r²SCAN gives TiNbRu₄Al₂ (P4/mmm) an atomic volume of 14 Å^3/atom.
rVV10 predicts that TiSnS₂Se₂ (P3̄m1) has a polycrystalline shear modulus in the Voigt-Reuss-Hill approximation of 17.66 GPa, an E_Hill of 45.58 GPa, a single-crystal elastic constant C11 of 106.9 GPa, a single-crystal elastic constant C12 of 29.22 GPa, a single-crystal elastic constant C13 of 15.19 GPa and a single-crystal elastic constant C33 of 38.38 GPa.
r²SCAN gives CaSnN₂ (I4̄2d) a theoretical bandgap of 1.7 eV. Experiment gives CaSnN2 (R-3m) a band gap of 2.3 eV (UV-vis diffuse reflectance).
HSE06 predicts that Ag₂CdSiSe₄ (I4̄2m) (+1% axial strain along [001] at fixed cross-section) has a theoretical minimum direct energy gap of 1.430 eV, a strain energy of 0.536 meV per atom and a σ (uniaxial, tension positive) of 0.654 GPa.
r²SCAN+D3(BJ) gives Hf₂SSe₂Te (P3m1) (+0.75% [112̄0] uniaxial strain) a DOS within ~0.2 eV of EF of 0.168 states/eV per atom, a strain energy of 0.469 meV per atom and a σ (uniaxial, tension positive) of 0.814 GPa.
r²SCAN+D3(BJ) gives Cs₄Sr₄P₂BiAs (I4mm) an electron effective mass of 0.25 m₀.
LDA gives InGa₃P₂Bi₂ (Amm2) an atomic volume of 26 Å^3/atom.
rev-vdW-DF2 gives SiCl₂ (Pnma) an atomic volume of 27 Å^3/atom. Measurements on SiCl2 (C2/c) find a volume of 30.35 Å³/atom (293 K, diffraction).